{"formula": "Y₄Si₉", "sg": "P1", "xc": "r²SCAN+rVV10", "volume [Å³ per atom]": 20.1}
{"formula": "CeNi₂Cu₃", "sg": "P6/mmm", "xc": "PBEsol", "calculated density [g/cm^3]": 8.97, "energy relative to the most stable decomposition products [meV per atom]": 3, "electronic density of states at the Fermi level N(EF) [per eV per atom]": 1.04}
{"formula": "BaZrGe₃O₉", "sg": "P6̄c2", "xc": "r2SCAN", "ΔEf [eV atom⁻¹]": -2.47}
{"formula": "Nb₁₃Co₁₁Ge₁₂", "sg": "Pm", "xc": "r2SCAN", "calculated density [g/cm^3]": 8.79, "energy relative to the most stable decomposition products [meV per atom]": 131, "atomization energy per atom [eV atom⁻¹]": 5.44, "electronic density of states at the Fermi level N(EF) [per eV per atom]": 0.42}
{"formula": "TlPb2Cl5", "sg": "P21/c", "xc": "the study of doping limits (r²SCAN+rVV10, against HSE06's band edges)", "p-type pinning level E_pin − E_VBM [eV]": 0.79, "EC − EF at the n-type doping limit [eV]": 1.29}
{"formula": "Sr₄AgO₆", "sg": "P1̄", "xc": "r2SCAN", "calculated density [g/cm^3]": 5.43, "energy relative to the most stable decomposition products [meV per atom]": 52, "atomization energy per atom [eV atom⁻¹]": 4.68}
{"formula": "BeAl₂SeS₃", "sg": "Pnma", "xc": "HSE06+D3", "ΔEf [eV atom⁻¹]": -1.07}
{"formula": "BaAc₄NiS₄(010) surface", "sg": "Cmcm", "case": "spin-restricted", "xc": "PBEsol", "specific surface energy [J m⁻²]": 0.33}
{"formula": "Ba₃Au₂", "sg": "R3̄", "xc": "r2SCAN", "remark": "another defect is cheaper", "minimum site-exchange energy of two unlike atoms [eV]": 1.43}
{"formula": "β-Ta₃Ge", "xc": "r²SCAN+rVV10", "relative area of the {001} form in the equilibrium morphology [%]": 4}
{"formula": "Cu₂Au₂O₃", "sg": "I4₁/amd", "xc": "r2SCAN", "G [GPa]": 28, "E [GPa]": 79}
{"formula": "BeAl₂SiAs₄", "sg": "Pc", "xc": "r2SCAN", "magnetization M [μB/atom]": 0.00}
{"formula": "NbPd₃(202̄1) surface", "sg": "P6₃/mmc", "xc": "PBEsol", "specific surface energy [J m⁻²]": 2.18}
{"formula": "La₁₂Ru₃₆Si₂₃B", "sg": "P6̄m2", "xc": "r2SCAN", "volume [Å³ per atom]": 16.5}
{"formula": "ThCdAs₂", "sg": "P3m1", "xc": "HSE06", "calculated bandgap [eV]": 1.54}
{"formula": "Tc3NiPd2", "sg": "P21/m", "xc": "r2SCAN", "calculated density [g/cm^3]": 11.37, "energy relative to the most stable decomposition products [meV per atom]": 45, "atomization energy per atom [eV atom⁻¹]": 5.32, "electronic density of states at the Fermi level N(EF) [per eV per atom]": 0.75}
{"formula": "Ir₂ZrAl(101) surface", "sg": "P4/mmm", "xc": "r2SCAN", "specific surface energy [J m⁻²]": 2.01}
{"formula": "NaBa₆Nb(BO₃)₆", "sg": "R3̄", "xc": "r²SCAN+rVV10", "bulk modulus K [GPa]": 69}
{"formula": "Ba₂Ca₁₃Pt₆In₃", "sg": "C2/m", "xc": "PBEsol", "volume [Å³ per atom]": 28.0}
{"formula": "Li₄Zn₃S₅", "sg": "I4̄m2", "xc": "r2SCAN", "volume [Å³ per atom]": 17.4}
{"formula": "lanthanum beryllate(112̄) surface", "sg": "C2/c", "xc": "r2SCAN", "E_vac − E_VBM [eV]": 5.63}
{"formula": "CsTbTeI₂", "sg": "Pnma", "xc": "r²SCAN+rVV10", "conduction-band effective mass [m_0]": 0.79}
{"formula": "beta-mercury tetraborate", "xc": "r2SCAN", "bulk modulus K [GPa]": 144}
{"formula": "LiMoAsO₆", "sg": "P4₂nm", "xc": "r²SCAN+rVV10", "ΔEf [eV atom⁻¹]": -1.84}
{"formula": "PdBe", "sg": "Pnma", "xc": "r²SCAN, harmonic", "lowest zone-center optical phonon frequency from r2SCAN (imaginary modes shown as negative) [cm-1]": 127, "largest vibrational wavenumber at the Brillouin-zone centre (r2SCAN, LO shift omitted) [cm-1]": 573, "r2SCAN minimum phonon frequency ω_min over cell-doubling modes (< 0 if imaginary) [cm-1]": 80, "frequency of the leading phonon instability in r²SCAN (negative, 0 if no mode is unstable) [cm-1]": 0, "highest r2SCAN phonon frequency [cm-1]": 630, "centre of gravity of the r²SCAN vibrational density of states [cm-1]": 298}
{"formula": "AlGeO₂(AsO₄)", "sg": "P1", "xc": "r²SCAN+rVV10", "conduction-band effective mass [m_0]": 0.49}
{"formula": "mercury indium selenide", "sg": "Fd3̄m", "xc": "HSE06", "calculated bandgap [eV]": 0.38, "experimental value": "HgIn2Se4 (I-4): band gap = 1.58 eV (experimental column of Table 2)"}
{"formula": "Ca3Sn2Se5", "sg": "I4/mmm", "case": "(112) surface", "xc": "r²SCAN+rVV10", "specific surface energy [J m⁻²]": 0.53}
{"formula": "Mn13Si2", "sg": "P-1", "case": "(001) surface", "xc": "RPBE", "DFT-RPBE adsorption energy Ead of molecularly adsorbed N₂ [eV]": -0.49}
{"formula": "Ti2P3", "sg": "P63/mmc", "xc": "r2SCAN", "calculated density [g/cm^3]": 3.68, "energy relative to the most stable decomposition products [meV per atom]": 139, "atomization energy per atom [eV atom⁻¹]": 4.82, "electronic density of states at the Fermi level N(EF) [per eV per atom]": 0.60}
{"formula": "Hf₃Ge", "sg": "I4̄", "xc": "r2SCAN", "bulk modulus K [GPa]": 126}
{"formula": "KBaHfWO6", "sg": "F-43m", "case": "neutral O vacancy, O-rich", "xc": "r2SCAN", "formation enthalpy [eV]": 6.85}